In experiments on Ga (Cmcm), the volume is 18.68 Å³/atom (257 K, diffraction). Within r²SCAN, gallium (Fm-3m, cubic) is found to have a volume of 17.8 Å³ per atom. Within r²SCAN, La5Bi2O12 (C2/m, monoclinic) is found to have a volume of 16.7 Å³ per atom. Within r2SCANh, Na2Zn4W4SiO16F6 (C2/m, monoclinic) is found to have a volume of 11.6 Å³ per atom. Within r²SCAN, AlGeF5 (P212121, orthorhombic) is found to have a volume of 12.9 Å³ per atom. Within r2SCAN+rVV10, CaPbSnTe3 (Imm2, orthorhombic) is found to have a volume of 32.9 Å³ per atom. Within r²SCAN, BiSn4PTe4 (I4/m, tetragonal) is found to have a volume of 30.6 Å³ per atom. Within r²SCAN, SrHg3Ti4O12 (R-3, rhombohedral) is found to have a volume of 11.6 Å³ per atom. Within r²SCAN, Pt2Au4Ge (I4/mmm, tetragonal) is found to have a volume of 16.6 Å³ per atom. Within r2SCAN+rVV10, tetragonal BaC2 (I4/mmm) is found to have a volume of 22.8 Å³ per atom. Na2B3C3 (P63/mcm, hexagonal) was studied in r²SCAN, where its volume equals 10.5 Å³ per atom. Within r²SCAN, SrTc2Ge2 (Imma, orthorhombic) is found to have a volume of 19.8 Å³ per atom. CdBeTeSe (R3m, rhombohedral) was studied in HSE, where its volume equals 25.5 Å³ per atom.